Computed values

Crystal	Symmetry	experimental value	Theory	Result
Hf3Mn2Ga6	Pmmn	-	DFT (r2SCAN)	largest spin magnetic moment in an atom-centered sphere 3.32 μ_B; ΔE (lowest non-altermagnetic order minus lowest altermagnetic order) -45 meV per magnetic atom
IrH2F6	P21/c	-	r2SCAN+rVV10	largest spin magnetic moment in an atom-centered sphere 0.46 μ_B; avg. spin splitting (VBM − 1 eV to VBM) 0.005 eV; splitting between spin-up and spin-down bands averaged over the bottom 1 eV of empty states 0.006 eV; ΔE (lowest non-altermagnetic order minus lowest altermagnetic order) 0.3 meV per magnetic atom
FeAl2O4	I41/amd	-	r2SCAN+U	largest spin magnetic moment in an atom-centered sphere 3.32 μ_B
MnScInTe3	Pnma	-	r2SCAN+rVV10	largest spin magnetic moment in an atom-centered sphere 4.21 μ_B; ΔE (lowest non-altermagnetic order minus lowest altermagnetic order) -133 meV per magnetic atom
Li7CrN4	P42/nmc	-	DFT (r2SCAN)	largest spin magnetic moment in an atom-centered sphere 0.76 μ_B
KBa3US6	R-3c	-	r2SCAN+rVV10	largest spin magnetic moment in an atom-centered sphere 1.19 μ_B; avg. spin splitting (VBM − 1 eV to VBM) 0.010 eV; splitting between spin-up and spin-down bands averaged over the bottom 1 eV of empty states 0.009 eV; ΔE (lowest non-altermagnetic order minus lowest altermagnetic order) -0.2 meV per magnetic atom
Sc2Fe2Ga2C	C2/m	-	DFT (r2SCAN)	largest spin magnetic moment in an atom-centered sphere 2.18 μ_B
Li6CoO4	P42/nmc	-	r2SCAN+U	largest spin magnetic moment in an atom-centered sphere 2.47 μ_B
CsCdMoF6	Imma	-	r2SCAN+U	largest spin magnetic moment in an atom-centered sphere 1.73 μ_B; avg. spin splitting (VBM − 1 eV to VBM) 0.013 eV; splitting between spin-up and spin-down bands averaged over the bottom 1 eV of empty states 0.025 eV; ΔE (lowest non-altermagnetic order minus lowest altermagnetic order) -0.1 meV per magnetic atom
Ca2MnH6	Fm-3m	-	DFT (r2SCAN)	largest spin magnetic moment in an atom-centered sphere 0.77 μ_B
CrFe2CoP2	Pmc21	-	DFT (r2SCAN)	largest spin magnetic moment in an atom-centered sphere 2.75 μ_B; ΔE (lowest non-altermagnetic order minus lowest altermagnetic order) -18 meV per magnetic atom
Mn2ScTaO6	P21/c	-	r2SCAN+U	largest spin magnetic moment in an atom-centered sphere 4.19 μ_B; avg. spin splitting (VBM − 1 eV to VBM) 0.032 eV; splitting between spin-up and spin-down bands averaged over the bottom 1 eV of empty states 0.038 eV; ΔE (lowest non-altermagnetic order minus lowest altermagnetic order) 0.3 meV per magnetic atom
La2FeC4	Ibam	-	DFT (r2SCAN)	largest spin magnetic moment in an atom-centered sphere 1.99 μ_B
RbGd2CuTe4	Cmcm	-	r2SCAN+rVV10	largest spin magnetic moment in an atom-centered sphere 7.02 μ_B; ΔE (lowest non-altermagnetic order minus lowest altermagnetic order) -3.3 meV per magnetic atom
VFeNi6	P4/mmm	-	DFT (r2SCAN)	largest spin magnetic moment in an atom-centered sphere 3.29 μ_B
TiV2Se4	C2/m	-	DFT (r2SCAN)	largest spin magnetic moment in an atom-centered sphere 2.10 μ_B
CoCu	R-3m	-	DFT (r2SCAN)	largest spin magnetic moment in an atom-centered sphere 1.90 μ_B
BiCo2BP2O10	P21/m	-	r2SCAN+U	largest spin magnetic moment in an atom-centered sphere 2.63 μ_B; ΔE (lowest non-altermagnetic order minus lowest altermagnetic order) -2.5 meV per magnetic atom
Ti6CoIn2	P-62m	-	DFT (r2SCAN)	largest spin magnetic moment in an atom-centered sphere 0.87 μ_B
TlPdTc2O8	P-1	-	DFT (r2SCAN)	largest spin magnetic moment in an atom-centered sphere 0.41 μ_B
CaMnOSe	Pnma	-	DFT (r2SCAN)	largest spin magnetic moment in an atom-centered sphere 3.73 μ_B; ΔE (lowest non-altermagnetic order minus lowest altermagnetic order) -43 meV per magnetic atom
Ba2NiTe4O10Cl2	P-1	-	r2SCAN+U	largest spin magnetic moment in an atom-centered sphere 1.68 μ_B
CoCl2·2H2O	C2/m	ordered moment 3.3 μB (for Co, roughly, in a ferrimagnetic phase that a magnetic field induces, by neutron diffraction, on a single crystal)	r2SCAN+U+rVV10	largest spin magnetic moment in an atom-centered sphere 2.58 μ_B
Y2Co5Ge4	Fmmm	-	DFT (r2SCAN)	largest spin magnetic moment in an atom-centered sphere 1.54 μ_B